When ZnSn3O4 (P4mm, no. 99) is calculated with rVV10, the calculated band gap E_g is 1.2 eV.
When Mn6BP (C2, no. 5) is calculated with GGA-PBE, the volume is 10 Å³/atom.
We ran GGA-PBE on a 2D form of Sb3GaSe4Te2 (+6% equibiaxial in-plane strain) and found that its strain energy is 22.89 meV per atom and its average in-plane stress σ_2D (+ tensile, − compressive) is 2.146 N/m.
When mercuric oxide (R3m, no. 160) is calculated with HSE06 hybrid DFT, the calculated band gap E_g is 0.0 eV. In the lab, HgO (Pnma) shows a band gap of 2.2 eV (at an unstated temperature).
When a 2D form of In2SeS (+2.4% uniaxial strain along the shortest lattice vector) is calculated with GGA-PBE, the in-plane lateral strain is -0.684 %.
When W3Mo (P2/m) is calculated with PBE+SOC, the electronic DOS in a window of about ±0.4 eV centered on the Fermi energy is 0.517 states/eV per atom.
We ran PET-OMAD-S+D3(BJ) (machine-learned potential) on WMoS2Se2 (P-6m2) and found that its compression modulus is 79 GPa.
When MgCd3O4 (Cm, no. 8) (under 5 GPa) is calculated with GGA-PBEsol, the cell length a is 12.71 angstrom, the b-axis length is 3.450 angstrom, the length of lattice vector c is 6.040 angstrom, the crystal density is 6.103 g/cm3, the average nearest-neighbor distance is 2.055 angstrom and the average nearest-neighbor distance at the 4-coordinate Cd site is 2.163 angstrom.